DFT results

Within HSEsol, a (0001) slab of ilmenite-type magnesium metagermanate [R-3, No. 148] (18.3-Å-thick slab) is found to have an electron affinity χ of 1.6 eV.
An isolated sheet of hafnium zirconate (HfZrO4) [C2/m, No. 12] (number of layers: 1) was studied in rVV10, where its electron affinity χ equals 3.5 eV.
A (11-20) slab of InAlN2 [P3m1, No. 156] (6.7-Å-thick slab) was studied in HSE06@PBE, where its electron affinity χ equals 4.1 eV.
A (1 0 0) slab of Sr2TiSnO6 [I4/m, No. 87] (5.6-Å-thick slab) was studied in DFT (PBEsol), where its electron affinity χ equals 2.4 eV.
Measurements on SnS (Pnma) find an electron affinity of 3.65 eV (single crystal, 300 K, XPS and IPES). A (0 1 0) slab of stannous sulfide (SnS) [Pnma, No. 62] (6.0-Å-thick slab) was studied in DFT (PBEsol), where its electron affinity χ equals 4.3 eV.
A (1 0 0) slab of K2PtH4 [I4/mmm, No. 139] (8.5-Å-thick slab) was studied in DFT (PBE), where its electron affinity χ equals 2.0 eV.
Within DFT (PBE), a (11-20) slab of In2Ga2AlAs5 [R3m, No. 160] (6.3-Å-thick slab) is found to have an electron affinity χ of 4.6 eV.
Within BLYP, an isolated sheet of InGaSeTe (remark: doubtful) is found to have an electron affinity χ of 4.2 eV.
Within WC, a (1 0 0) slab of SrPbHf2O6 [I-42m, No. 121] (11.4-Å-thick slab) is found to have an electron affinity χ of 2.6 eV.
Experimentally, SnO2 (P42/mnm) has an electron affinity of 4.3 eV. Within DFT (PBE), a (0 0 1) slab of pyrite-type tin(IV) oxide [Pa-3, No. 205] (5.2-Å-thick slab) is found to have an electron affinity χ of 6.3 eV.
Within DFT (r2SCAN), a (0001) slab of dirhodium trioxide (Rh2O3) [R-3c, No. 167] (7.0-Å-thick slab) is found to have an electron affinity χ of 4.5 eV.
A (1 0 1) slab of bismuth oxyselenide (Bi2O2Se) [I4/mmm, No. 139] (3.7-Å-thick slab) was studied in DFT (r2SCAN), where its electron affinity χ equals 3.3 eV.
Within DFT (PBE), a (1 1 0) slab of GeSiO4 [C2221, No. 20] (5.1-Å-thick slab) is found to have an electron affinity χ of 4.2 eV.
As measured, GeSe (Pnma) has an electron affinity of 4.27 eV (ionisation energy less the band gap). An isolated sheet of alpha-germanium(II) selenide (3-layer) was studied in HSE03, where its electron affinity χ equals 3.5 eV.
Within hybrid DFT (HSE06), a (0 1 0) slab of Ge2BiSbTe5 [Cm, No. 8] (6.1-Å-thick slab) is found to have an electron affinity χ of 3.7 eV.
Experiment gives GaN (P63mc) an electron affinity of 4 eV. Within hybrid DFT (HSE06), a (1 1 0) slab of zinc-blende gallium mononitride (8.0-Å-thick slab) is found to have an electron affinity χ of 3.9 eV.